Computed values

According to DFT-PBEsol, In substituting for Co in Mg2CoZnO4 [Pmm2] (1 in 4) has a lattice parameter a of 3.001 Å, a b lattice parameter of 3.018 Å, a c of 8.533 Å, a mean dopant-site bond length (CN = 6) of 2.162 Å and a ΔV/V (per-atom volumes) of 3.241 %.
According to DFT-PBE, KMgAs [Pmmn] (biaxially strained by -3% in the ordered crystal's own (100) plane) has a lattice parameter a of 4.440 Å, a b lattice parameter of 4.626 Å and a c of 7.632 Å.
According to DFT-PBEsol, N-site Si in soda niter (NaNO₃) (12.5% Si substitution) has a lattice parameter a of 5.155 Å, a c of 16.57 Å, a mean dopant-site bond length (CN = 3) of 1.573 Å and a ΔV/V (per-atom volumes) of 2.480 %.
According to DFT-PBE, Al2CS [R3m] has a lattice parameter a of 3.457 Å, a c of 18.23 Å, a density ρ of 2.588 g/cm³, a mean distance to the closest neighbouring atom of 2.044 Å and a shortest interatomic distance of 1.914 Å.
According to PBE+D3(BJ), PdTaNbS₆ [Cm] has a lattice parameter a of 11.56 Å, a b lattice parameter of 3.240 Å, a c of 9.819 Å, a density ρ of 5.696 g/cm³, a mean distance to the closest neighbouring atom of 2.399 Å and a ∠(a, c) of the conventional cell of 114.8 degrees.
At the DFT-r2SCAN level, anticotunnite Cs₂Se shows a lattice parameter a of 8.920 Å, a b lattice parameter of 5.559 Å, a c of 10.88 Å, a density ρ of 4.246 g/cm³, a mean distance to the closest neighbouring atom of 3.578 Å and a shortest interatomic distance of 3.535 Å. Experiment gives Cs2Se (phase not stated) a density of 4.39 g/cm³ (pycnometric).
At the DFT-PBEsol level, Li [R-3m] shows a lattice parameter a of 4.833 Å, a c of 2.981 Å, a density ρ of 0.573 g/cm³, a mean distance to the closest neighbouring atom of 2.962 Å and an average distance from Li to its 8 nearest neighbors of 2.967 Å. As measured, Li (Im-3m) has a density of 0.534 g/cm³ (at STP).
At the DFT-PBEsol level, Be substituting for Al (site 1 of 4) in Al4BAs4Sb [P1] (1 in 12) shows a lattice parameter a of 3.818 Å, a b lattice parameter of 5.674 Å, a c of 10.48 Å, a mean dopant-site bond length (CN = 4) of 2.370 Å and a ΔV/V (per-atom volumes) of -2.368 %.
At the DFT-r2SCAN level, Li-site Cd in Li₂AgP [P6₃/mmc] (6.25% Cd substitution) shows a lattice parameter a of 4.347 Å, a c of 7.681 Å, a mean dopant-site bond length (CN = 11) of 2.910 Å and a ΔV/V (per-atom volumes) of 1.688 %.
At the DFT-PBEsol level, C14 ScFe2 [P63/mmc] shows a lattice parameter a of 4.824 Å and a c of 7.922 Å. In the lab, it shows a = 4.974, c = 8.135 Å (300 K, powder XRD).
According to DFT-PBEsol, Zn substituting for Al in Ti2AlN [P63/mmc] (12.5% Zn) has a lattice parameter a of 2.966 Å, a c of 13.51 Å, a mean dopant-site bond length (CN = 12) of 2.887 Å and a ΔV/V (per-atom volumes) of -0.023 %.
According to DFT-PBEsol, tetragonal CsAuCl₃ perovskite has a lattice parameter a of 7.309 Å, a c of 10.82 Å, a density ρ of 5.010 g/cm³, a mean distance to the closest neighbouring atom of 2.611 Å and an average distance from Cl to the nearest atom of 2.347 Å. Experimentally, it has a = 7.495, c = 10.88 Å (tetragonal distorted perovskite, powder X-ray diffraction).